Simulation summary

compound, symmetry, system, theory, remark, result, experiment
L21 LaCu₂In(110), -, 7.2 Å film, DFT-PBEsol, -, work function 3.23 eV, -
TiP2O7, P21, -, HSE03, -, theoretical band gap 4.17 eV, -
YAgF₄(11-20), No. 166, 7.9 Å film, DFT-HSE06, -, theoretical smallest direct gap 4.738 eV, -
ordered Ga₀.₅Al₀.₅Sb, No. 160, "substitutional silicon on the gallium site, 1 in 7", DFT-PBE, doubtful, substitution energy 1.30 eV, -
copper indium diselenide (CuInSe₂), No. 31, "(100) slab, 4.1 Å film", PET-MAD-S 1.6 (machine-learned potential), -, surface energy 0.31 J/m2, -
GaAl₂Sb₃, No. 156, -, DFT-HSE06, -, theoretical smallest direct gap 1.278 eV, -
ordered ZnSe₀.₂Te₀.₈(100), No. 82, 9.5 Å film, DFT-PBEsol, -, mean distance to the nearest neighbour 2.490 Å; distance between the film's outermost nuclei 9.100 Å; shortest distance between two atoms 2.314 Å, -
β-quartz germanium dioxide, No. 180, -, r2SCAN+D3(BJ), -, theoretical band gap 3.98 eV, "GeO2 (rutile, P42/mnm): band gap 4.68 eV (10 K, optical absorption)"
N-melilite (Y₂Si₃N₄O₃), -, "(100) slab, 11.4 Å film", DFT-PBEsol, -, electron affinity 3.01 eV, -
YPdGe(110), No. 216, 9.1 Å film, DFT-PBE, doubtful, density of states within about 0.2 eV of the Fermi level 0.490 states/eV per atom, -
Pb₃S₂Se, No. 164, "substitutional antimony on the lead site (next to 3 S and 3 Se), 16.7% Sb", DFT-PBEsol, -, lattice constant a 4.264 Å; lattice constant c 9.952 Å; mean distance from the doped site to its 6 nearest neighbours 2.861 Å; change in volume per atom -1.710 %, -
ordered Sc₀.₅Al₀.₅N(10-10), No. 166, 4.4 Å film, DFT-PBE, -, electron affinity 3.06 eV, -
Na₂PdC₂, No. 164, "substitutional cobalt on the palladium site, 1 in 6", DFT-PBEsol, -, net spin moment of the cell 1.013 μB; largest spin moment on one atom 1.299 μB, -
La₂CaSnO₆, No. 148, "substitutional antimony on the tin site, 1 in 4", DFT-PBE, "doubtful: the moment doesn't fit the electron count, so bands are partly filled on this k-mesh", theoretical widest gap near the Fermi level 2.426 eV; theoretical gap between filled and empty levels 0.000 eV, -
MgZnW₂O₈, No. 3, "substitutional chlorine on the oxygen site (site 3 of 4), 1 in 16", DFT-PBE, -, net spin moment of the cell 1 μB; largest spin moment on one atom 0.653 μB, -
WSSe, No. 164, "neutral sulfur vacancy, 24-atom cell", PBE0@PBE, -, theoretical widest gap near the Fermi level 1.570 eV; theoretical gap between filled and empty levels 1.570 eV, "WSSe (P3m1): optical gap 1.84 eV (film, 1 layer, photoluminescence band centre)"
cubic K3Sb, Fm-3m, "(110) surface, 11.9 Å film", PW91, doubtful: it includes the strain energy of another functional's geometry, surface energy 0.22 J/m2, -
Ga₄Al₂AsP₅, No. 1, -, MACE-MPA-0 (machine-learned potential), -, bulk modulus 84 GPa, -
Fe₃Co₂Ni(11-20), No. 164, 8.0 Å film, DFT-PBE, -, mean distance to the nearest neighbour 2.417 Å; distance between the film's outermost nuclei 6.172 Å; shortest distance between two atoms 2.365 Å, -
fluorite-type cobalt disilicide, No. 225, -, DFT-PBE, -, volume 12.9 Å³/atom, volume 12.87 Å³/atom (diffraction)
cubic BaF2, Fm-3m, "(111) surface, 18.0 Å film", DFT-r2SCAN, -, electron affinity 0.75 eV, -
KAgBr₂, No. 164, -, SevenNet-l3i5 (machine-learned potential), without LO-TO splitting, highest zone-center phonon frequency 131 cm-1, -
TiSnS₃Se, No. 156, "neutral selenium vacancy, 24-atom cell", DFT (LDA), "doubtful: the moment doesn't fit the electron count, so bands are partly filled on this k-mesh", net spin moment of the cell 1.725 μB; largest spin moment on one atom 0.570 μB, -
NiCuSe₂S₂, No. 10, -, DFT-PBEsol, without LO-TO splitting, highest zone-center phonon frequency 397 cm-1, -